ZrNbMoB6 in R-3m was studied in PBE, where its B0 equals 272 GPa.

Within r²SCAN, UPSe in P4/nmm is found to have an average volume per atom of 21.6 Å^3/atom. Measurements on it find a volume of 21.30 Å³/atom (diffraction).

Ga3O3N in R-3m was studied in r2SCANh, where its net magnetization equals 0.00 μB per atom.

Within r²SCAN, C40 vanadium disilicide is found to have a mass per unit volume of 4.75 g/cm^3, a decomposition energy (negative if stable) of -115 meV/atom, a crystal binding energy relative to isolated atoms of 5.13 eV per atom and a DOS at EF of 0.52 per eV per atom. In experiments on it, the density is 4.5 g/cm³ (hexagonal).

CaSO4 in I41/a was studied in HSE06, where its average volume per atom equals 11.5 Å^3/atom. When CaSO4 (Cmcm) is measured, the volume is 12.72 Å³/atom (diffraction).

calcium nitride bromide (Ca2NBr) in R-3m was studied in HSE06 under pressure (with r2SCAN's cells and pressures), where its HSE06 volume deformation potential of the minimum direct band gap equals 1.66 eV.

Cr2CuSe2SCl in P3m1 was studied in r²SCAN (remark: the magnetic order is undecided), where its largest local moment equals 3.06 μB, its saturation magnetization equals 0.51 T, its absolute spin polarisation at the Fermi level equals 86 % and its magnetic energy difference ΔE = E_other − EFM (lowest-energy other order) equals 1 meV per magnetic atom.

AlLuSr2O5 in Ima2 was studied in r²SCAN, where its mass per unit volume equals 5.80 g/cm^3, its decomposition energy (negative if stable) equals 44 meV/atom and its crystal binding energy relative to isolated atoms equals 6.20 eV per atom.

Within r2SCAN+U, K2AgCoF6 in C2/m is found to have a net magnetization of 0.00 μB per atom.

Within r2SCAN+rVV10, PtScP in F-43m is found to have an average volume per atom of 17.9 Å^3/atom.

Within r²SCAN, Sn4CaCs2 in C2/c is found to have a mass per unit volume of 4.21 g/cm^3, a decomposition energy (negative if stable) of 57 meV/atom and a crystal binding energy relative to isolated atoms of 2.77 eV per atom.

SnRhSr in P4/nmm was studied in r²SCAN, where its G-modulus equals 27 GPa and its Young's modulus (Y) equals 68 GPa.

Within r2SCAN+U+rVV10, Cr2O3F in Amm2 is found to have an average volume per atom of 9.9 Å^3/atom.

Ba3Sn2O9H4 in C2/m was studied in r2SCAN+rVV10, where its B0 equals 105 GPa.

PrB2O4Cl in P-1 was studied in r2SCAN+rVV10, where its mass per unit volume equals 4.16 g/cm^3 and its decomposition energy (negative if stable) equals 2 meV/atom.

Within r2SCAN+DMFT on the frontier bands at 600 K, paramagnetic, RuBr3 in R-3 (bands: r2scan, kelvin: 600) is found to have a long-time local moment mz (frontier-band DMFT, PM phase) of 1 μB.

CaBaGe in Pnma was studied in r2SCAN+rVV10, where its G-modulus equals 20 GPa and its Young's modulus (Y) equals 51 GPa.

Cs2AgMnCl6 in Fm-3m was studied in r2SCAN+rVV10, where its mass per unit volume equals 4.08 g/cm^3, its crystal binding energy relative to isolated atoms equals 3.36 eV per atom and its DOS at EF equals 0.128 per eV per atom.

CoMoB in Pnma was studied in r²SCAN, where its B0 equals 329 GPa.

Re3PdSi4 in R3 was studied in r²SCAN, where its average volume per atom equals 13.7 Å^3/atom.

Within r²SCAN, Cu3Ir2Os3 in P-6m2 is found to have an average volume per atom of 13.4 Å^3/atom.

Within DD-RSH-CAM with spin-orbit coupling, Mg3SbBr3 in Pm-3m is found to have a calculated minimum direct energy gap less the fundamental gap with the dielectric-dependent range-separated hybrid DD-RSH-CAM of 0.06 eV.

Within HSE06, Li4Ca3V2N6 in C2/m is found to have a calculated energy band gap of 1.13 eV.

ordered Ba0.2Sr0.8O in I4/m was studied in PBEsol, at 300 K with vibrations, where its mean atomic volume at T = 300 K from the PBEsol functional with lattice vibrations equals 17.85 Å^3/atom.

copper(II) titanate (CuTiO3) in Cc was studied in r2SCANh, where its average volume per atom equals 10.2 Å^3/atom.

Ca2NaIO6 in P2_1/c was studied in r²SCAN, where its mass per unit volume equals 4.27 g/cm^3 and its crystal binding energy relative to isolated atoms equals 4.34 eV per atom.

ScLiBr4 in P2 was studied in r2SCAN+rVV10, where its average volume per atom equals 26.4 Å^3/atom.

Within r2SCAN+rVV10, Cs2PdI5 in P4/mmm is found to have a mass per unit volume of 4.69 g/cm^3, a decomposition energy (negative if stable) of 13 meV/atom, a crystal binding energy relative to isolated atoms of 2.68 eV per atom and a DOS at EF of 0.13 per eV per atom.

Within r²SCAN, ULaSb2S2 in P4/nmm is found to have an average volume per atom of 25.7 Å^3/atom.

Within r²SCAN, ReNbF8 in Cmmm is found to have a mass per unit volume of 5.54 g/cm^3, a decomposition energy (negative if stable) of 151 meV/atom and a crystal binding energy relative to isolated atoms of 4.81 eV per atom.

burnt lime (CaO) was studied in r²SCAN, where its E_form equals -3.22 eV per atom. When it is measured, the formation enthalpy is -634.3 kJ/mol, or -3.287 eV/atom (rock-salt, 298 K).

BaIrP in P213 was studied in PBE, where its B0 equals 93 GPa.